First-principles data

Task: estimate the r2SCAN+D4 result for SrHOBr (P3m1).
Answer: volume 19.2 Å3/atom

Q: What does LDA give for In3GaPSb3 (R3m)?
A: The volume is 30.0 Å3/atom.

Q: What does r²SCAN give for the Zr-Ni-In compound Zr6NiIn2 (P-62m)?
A: The volume is 21.6 Å3/atom.

Task: estimate the HSE06 result for the Ta-Co compound Ta3Co (P4/mmm).
Answer: volume 16.0 Å3/atom

Q: What does TPSS give for the hafnium molybdenum nitride HfMoN2 (P312)?
A: The volume is 10.9 Å3/atom.

Q: What does r2SCAN-L give for CaAu (Cmcm)?
A: The volume is 25.4 Å3/atom.

Task: estimate the PET-OMAD-S (machine-learned potential) result for post-perovskite magnesium metasilicate.
Answer: volume 8.2 Å3/atom
In experiments on MgSiO3 (Pbca), the volume is 10.43 Å³/atom (diffraction).

Q: What does vdW-DF3-opt2 give for RuPdAl2 (P4/mmm)?
A: The volume is 13.6 Å3/atom.

Task: estimate the MACE-MPA-0 (machine-learned potential) result for the strontium yttrium phosphide SrY2P (R-3m).
Answer: volume 33.7 Å3/atom

Q: What does LDA give for AlBN2 (P-4m2) (at 7.5 GPa)?
A: The volume is 7.7 Å3/atom.

Q: What does GGA-PBEsol give for orthorhombic ruthenium diboride?
A: The volume is 8.8 Å3/atom.
Measurements on it find a volume of 8.97 Å³/atom (diffraction).

Q: What does GGA-PBEsol give for K2NaAsBr2Cl4 (I4/mmm)?
A: The volume is 28.8 Å3/atom.

Q: What does MS1 give for Mg2BC2 (I4/mmm)?
A: The volume is 11.5 Å3/atom.

Q: What does GGA-PBEsol give for Ca4SSe3 (Cmmm) (-1.2% biaxial strain in the (001) plane)?
A: The volume is 24.1 Å3/atom.

Task: estimate the HSE06+D3(BJ) result for NSe2O (P-1) (pressurized to 0.5 GPa).
Answer: volume 18.4 Å3/atom

Q: What does HSE06 give for 4H-Au (P63/mmc)?
A: The volume is 17.6 Å3/atom.
In experiments on Au (Fm-3m), the volume is 16.88 Å³/atom (293 K, diffraction).